Computed values

Within GGA-PBEsol, Nb3VPt8 (Immm) is found to have a ΘD (elastic) of 243.0 K.
BaCu2Ge (P63/mmc) was studied in SevenNet-l3i5 (machine-learned potential), where its Voigt–Reuss–Hill shear modulus equals 19.89 GPa, its Hill Young's modulus EH equals 53.14 GPa, its elastic stiffness constant C11 equals 116.3 GPa, its elastic stiffness constant C12 equals 44.24 GPa, its elastic stiffness constant C13 equals 32.14 GPa and its elastic stiffness constant C33 equals 63.16 GPa.
Within AM05, Rh2Ga2Ge (P-3m1) (remark: doubtful: it includes the strain energy of another functional's geometry) is found to have an E_f of -0.52 eV/atom.
Within GGA-PBEsol, ordered Hg0.25Zn0.75Se (P-4m2) is found to have a mean atomic volume of 23.9 Å³ per atom.
Ru2Pt7 (P-31m) was studied in HSE, where its elastic stiffness constant C33 equals 466.7 GPa, its elastic stiffness constant C44 equals 94.31 GPa, its Poisson's ratio (Voigt–Reuss–Hill average) equals 0.369, its longitudinal wave velocity of the polycrystalline aggregate equals 4.526 km/s, its polycrystalline transverse sound velocity equals 2.062 km/s and its ΘD (elastic) equals 282.5 K.
CH6BF4N3 (R3m) (at 1 GPa) was studied in LDA, where its theoretical smallest valence-to-conduction band gap at the same k-point equals 5.611 eV. In the lab, CH6BF4N3 (R3m) at ambient pressure shows an optical gap of 6.42 eV (UV transmission cut-off edge).
LaZnGe (P63/mmc) was studied in PET-OMAD-S (machine-learned potential), where its E_f equals -0.69 eV/atom.
Within r²SCAN, Au4Mg3 (Immm) is found to have an E_f of -0.55 eV/atom.
Nb3B4 (Immm) (biaxial ε∥ = -1%, (100) plane) was studied in r²SCAN, where its density of electronic states g(E) within roughly 0.2 eV on either side of the Fermi level equals 0.269 states/eV per atom, its strain energy Es equals 4.199 meV/atom and its mean in-plane stress σ∥ (positive = tensile) equals -6.535 GPa.
Within r²SCAN, A15 Nb3Sn (Pm-3n) is found to have a cell length a of 5.303 Å, a density ρ of 8.853 g/cm3 and an average nearest-neighbor distance of 2.730 Å. When it is measured, a = 5.29 Å (beta-W type, 75.1 at.% Nb) and the density is 8.92 g/cm³ (Cr3Si type, from X-ray cell, X-ray density).
SnTe (P63/mmc) was studied in r²SCAN, where its density of electronic states g(E) within roughly 0.2 eV on either side of the Fermi level equals 0.138 states/eV per atom, its structural energy difference relative to the I4/mmm form equals 9.57 meV/atom and its mean carrier speed at the Fermi energy equals 5.777 10⁵ m/s.
Within vdW-DF, Cs2PtF6 (Fm-3m) (on the lattice of Cs2NiF6) is found to have an average electron effective mass of 3.84 m_0.
Within PBEsol+DMFT, RuIr8 (I4/mmm) is found to have a largest long-lived d-shell local moment in the paramagnetic state of 0.119 Bohr magnetons, a largest instantaneous d-shell moment m_inst of 1.568 Bohr magnetons and a quasiparticle mass enhancement factor m*/mb of 1.027.
Within MACE-MPA-0 (machine-learned potential), Mg2AlBiO6 (R3) (biaxial ε∥ = +0.8%, (0001) plane) is found to have a strain energy Es of 1.455 meV/atom and a mean in-plane stress σ∥ (positive = tensile) of 2.607 GPa.
Cu2InBSe4 (Ama2) was studied in HSE (remark: doubtful: it includes the strain energy of another functional's geometry), where its energy relative to the ordered I-4 structure equals 39.65 meV/atom.
Within HSE, BeCuGaSe3 (Cc) is found to have a theoretical band gap Eg of 2.11 eV.
Within N12, TaNb3Co2Si4 (C2) is found to have an E_f of -0.89 eV/atom.
Within SevenNet-0 (machine-learned potential), GdY3Al4O12 (Pm) is found to have an E_f of -3.34 eV/atom.
wurtzite ZnPo (biaxially strained by +3% in the (0001) plane, cell otherwise fixed) was studied in r²SCAN, where its strain energy Es equals 16.64 meV/atom and its mean in-plane stress σ∥ (positive = tensile) equals 2.571 GPa.
CaSn2Te3 (P-3m1) (biaxial ε∥ = -1%, (0001) plane) was studied in PET-OMat-S (machine-learned potential), where its mean atomic volume equals 32.9 Å³ per atom.
FeCo3Pt (P21/m) (-1.5% biaxial strain in the (001) plane) was studied in PBEsol+DMFT, where its largest long-lived d-shell local moment in the paramagnetic state equals 2.039 Bohr magnetons and its largest instantaneous d-shell moment m_inst equals 2.505 Bohr magnetons.
Within r²SCAN, Au5Al2 (C2/c) (keeping the Cd5Al2 lattice) is found to have an average nearest-neighbor distance of 2.631 Å and a ⟨dNN⟩ (Au site, 12-fold coordination) of 3.148 Å.
Hf5Se3S (Cm) was studied in optB88-vdW, where its density of electronic states g(E) within roughly 0.2 eV on either side of the Fermi level equals 0.483 states/eV per atom.
In3Al3P2As4 (P3m1) (biaxial ε∥ = -1.5%, (0001) plane) was studied in Hartree-Fock, where its theoretical smallest valence-to-conduction band gap at the same k-point equals 7.189 eV.